Calculated properties

| compound | space group | system | method | remark | result | observed |
|---|---|---|---|---|---|---|
| CrSi2 | P6422 | -1.2% uniaxial strain along [0001] | PBE | without LO-TO splitting | ω_max(Γ) 476 1/cm | unstrained CrSi2 (P6422): highest zone-centre phonon = 456 cm⁻¹ (single crystal, 295 K, circularly polarised Raman) |
| TiWO5 | C2 | on the lattice of HfWO5 | r2SCAN | - | calculated E_g^dir 2.233 eV | - |
| InAl2Bi3 | I-4m2 | - | PBEsol | - | lowest Γ-point phonon frequency excluding acoustic modes (imaginary reported as negative) 27.86 1/cm | - |
| half-Heusler YPdSb | F-43m | - | SevenNet-l3i5+D3(BJ) (machine-learned potential) | - | volume per atom 23.2 Å^3/atom | - |
| TiO2 | P6222 | -4.5% biaxial strain in the (11-20) plane | PBEsol | - | lowest Γ-point phonon frequency excluding acoustic modes (imaginary reported as negative) -83.74 1/cm; ⟨ε_∞⟩ 3.693; n_∞ (orientational average) 1.922 | unstrained TiO2 (phase not stated): refractive index = 2.9 (at 488 nm, 298 K); unstrained TiO2 (rutile, P42/mnm): electronic permittivity = 7.37 (weighted mean over directions) |
| Zn3In2O6 | R3m | - | SevenNet-l3i5 (machine-learned potential) | - | volume per atom 13.3 Å^3/atom | - |
| Ta3VSe10 | Amm2 | - | PET-OMAD-S (machine-learned potential) | - | volume per atom 31.7 Å^3/atom | - |
| AuLi2AsTe4 | P-42m | -0.8% biaxial strain in the (110) plane | SevenNet-0 (machine-learned potential) | - | energy difference ΔE with respect to the unstrained lattice 0.195 meV atom⁻¹; mean in-plane stress (negative in compression) -0.128 GPa | - |
| PrNi2B2C | I4/mmm | -1.2% biaxial strain in the (110) plane | SevenNet-0 (machine-learned potential) | - | volume per atom 11.4 Å^3/atom | - |
| Mg3Ag2P2S | P4/mmm | - | PET-OMAD-S (machine-learned potential) | - | single-crystal elastic constant C11 119.4 GPa; single-crystal elastic constant C12 55.37 GPa; single-crystal elastic constant C13 57.68 GPa; single-crystal elastic constant C33 133.8 GPa; single-crystal elastic constant C44 -8.65 GPa | - |
| Ni4TiGeO8 | F-43m | +0.75% biaxial strain in the (111) plane | PET-OMat-S (machine-learned potential) | - | energy difference ΔE with respect to the unstrained lattice 1.071 meV atom⁻¹; mean in-plane stress (negative in compression) 2.163 GPa | - |
| cubic CsGeI3 | Pm-3m | - | r2SCAN | - | volume per atom 42.4 Å^3/atom | CsGeI3 (R3m): volume = 42.79 Å³/atom (293 K, diffraction) |
| spinel CdAl2S4 | Fd-3m | - | PBEsol | - | mass per unit volume 3.633 g/cm3; mean nearest-neighbor separation 2.434 Å; unit-cell parameter a 10.25 Å; mean bond length between the Al site and its 6 nearest neighbours 2.428 Å | density = 3.65 g/cm³ (spinel, metastable high-pressure phase, X-ray density), a = 10.24 Å (powder, experimental value quoted from ICSD 43025) |
| Zr2Rh4AlSb | R-3m | -2% biaxial strain in the (0001) plane | PBEsol | - | volume per atom 16.0 Å^3/atom | - |
| GaB5N6 | P-62m | - | r2SCAN+D3(BJ) | - | volume per atom 9.6 Å^3/atom | - |
| Ti2V2GeSi | P4mm | - | PBE | - | heat of formation -0.62 eV atom⁻¹ | - |